First-principles data

| formula | space group | case | theory | remark | result | measured |
|---|---|---|---|---|---|---|
| AlInB4N2Sb4 | Cm | - | MACE-MPA-0 (machine-learned potential) | - | V/N 17 Å³ per atom | - |
| Pd-Zn-Al compound Pd3Zn2Al2 | R-3m | (0001) facet, 13.6-Å-thick slab | DFT (LDA) | doubtful: it includes the strain energy of another functional's geometry | surface energy per unit area 1.5 J/m^2 | - |
| ErPd3S4 (erbium palladium sulfide) | Pm-3n | - | DFT-PBEsol | - | unit-cell edge length a 6.583 Å | a = 6.624 Å (powder) |
| K2AgCoH6 | P-3m1 | neutral K interstitial, 30-atom cell, from the pure elements | DFT-r2SCAN | - | formation energy 1.4 eV | - |
| Ta-W-Au compound TaWAu | P4/nmm | (100) facet, 6.6-Å-thick slab | DFT-r2SCAN | - | mean nearest-neighbor separation 2.679 Å; film thickness (nucleus to nucleus) 5.205 Å; smallest interatomic separation 2.588 Å | - |
| BaLaRu2Ge2 | P4mm | Ni substituting for Ru, 1 in 8 | r2SCAN+rVV10 | - | substitutional energy 0.3 eV | - |
| BaPd2Al | R-3m | Pb substituting for Al, 1 in 8 | DFT-HSE06 | - | DOS within ~0.4 eV of EF 0.430 states/eV per atom | - |
| Rh5Ge2Si(100) | Pbam | 8.1-Å-thick slab | DFT-PBEsol | - | DOS within ~0.2 eV of EF 0.780 states/eV per atom | - |
| Sc12ZnIn3 | P4/mmm | Mg substituting for In (site 2 of 2), 1 in 6 | DFT-PBEsol | - | DOS within ~0.4 eV of EF 1.422 states/eV per atom | - |
| W2O3I4 | C2/m | - | DFT-r2SCAN | doubtful: it includes the strain energy of another functional's geometry | formation enthalpy -1.3 eV atom⁻¹ | - |
| ordered Ba0.5Sr0.5Cl2 | R-3m | - | DFT-HSE06 | - | theoretical widest band gap in the vicinity of the Fermi level 6.535 eV; theoretical highest occupied to lowest unoccupied eigenvalue gap 6.535 eV | - |
| Ba2Ca3Ag2 | C2/m | - | DFT-HSE06 | - | theoretical electronic band gap 0.0 eV | - |
| BaIr2BP | I4mm | neutral B_P, 25-atom supercell, referenced to the pure elements | DFT-PBEsol | - | formation energy 1.1 eV | - |
| Zr5InPb3 | P63/mcm | Mo substituting for Zr (7-fold site), 1 in 20 | SevenNet-0 (machine-learned potential) | - | substitutional energy 1.9 eV | - |
| Ag-Rh-Co-Al compound Ag3Rh3Co6Al4 | Cm | - | HSEsol | - | theoretical electronic band gap 0.0 eV | - |
| Ba4As2O(100) | I4mm | 5.1-Å-thick slab | DFT-PBEsol | - | surface energy per unit area 0.4 J/m^2 | - |